Computed values

| compound | space group | functional | remark | result | experimental value |
|---|---|---|---|---|---|
| Ba₄AsPO | Cmcm | r2SCAN+rVV10 | - | ratio of bulk to shear moduli (K/G) 1.90; speed of longitudinal sound waves 3.91 km s⁻¹; transverse wave speed cT 2.17 km s⁻¹; average sound velocity 2.42 km s⁻¹; Debye temperature θD 227 K; amorphous limit of the lattice thermal conductivity 0.46 W/(m K) | - |
| ScRhCuSi₂ | I4̄m2 | r²SCAN | - | atomic volume 14.9 Å³ per atom | - |
| CeAg₂SnBr₈ | P2/m | r2SCAN+rVV10 | - | electronic DOS at the Fermi energy 0.66 per eV per atom | - |
| CrVO₄ | C2/m | r2SCAN+U | - | modulus of rigidity 74.2 GPa; tensile modulus 193 GPa; lateral contraction ratio ν 0.30; D_calc 4.08 g/cc; bulk modulus 157 GPa; A^U 0.50 | CrVO4 (orthorhombic CrVO4-type (phase III), Cmcm): bulk modulus = 63 GPa (300 K, high-pressure powder XRD) |
| Mg2MoIr5B2 | P4/mbm | r²SCAN | - | atomic volume 13.4 Å³ per atom | - |
| Sc2NiSn6 | Cmmm | r²SCAN | - | principal component of the electric field gradient at the scandium site -0.35 ×10²¹ V/m²; EFG asymmetry parameter η at the Sc site 0.89; absolute value of the nuclear quadrupole coupling constant of scandium 1.88 MHz; highest Sc NQR frequency 0.368 MHz; principal component of the electric field gradient at the nickel site -1.54 ×10²¹ V/m²; EFG asymmetry parameter η at the Ni site 0.22 | - |
| KCrP₂Se₅S₂ | C2 | r2SCAN+rVV10 | - | distance between the nearest phosphorus and sulfur atoms 2.02 Å; distance between the nearest phosphorus and selenium atoms 2.17 Å; distance between the nearest chromium and sulfur atoms 2.44 Å; distance between the nearest potassium and sulfur atoms 3.38 Å | - |
| Au₂MnSn | P4/mmm | r²SCAN | - | reflectance at 450 nm 64 %; reflectance at 550 nm 67 %; reflectance at 633 nm 71 %; reflectance at 650 nm 71 % | - |
| MgPtCuAu | Pmmm | r²SCAN | metallic, and in good metals electrons carry most of the heat | ratio of bulk to shear moduli (K/G) 2.35; speed of longitudinal sound waves 4.22 km s⁻¹; transverse wave speed cT 2.20 km s⁻¹; average sound velocity 2.46 km s⁻¹; Debye temperature θD 297 K; amorphous limit of the lattice thermal conductivity 0.79 W/(m K) | - |
| Y2Ag15Zn2 | R-3m | r²SCAN | - | reflectance at 450 nm 58 %; reflectance at 550 nm 75 %; reflectance at 633 nm 81 %; reflectance at 650 nm 81 % | - |
| Rb₂MnSiS₄ | Fddd | r2SCAN+rVV10 | - | average atomic basin volume of rubidium from Bader analysis 28.6 Å^3; average atomic basin volume of manganese from Bader analysis 14.3 Å^3; average atomic basin volume of silicon from Bader analysis 5.7 Å^3; average atomic basin volume of sulfur from Bader analysis 35.8 Å^3 | - |
| GaSbS | Cmc21 | HSE06 | - | calculated Eg 0.00 eV | - |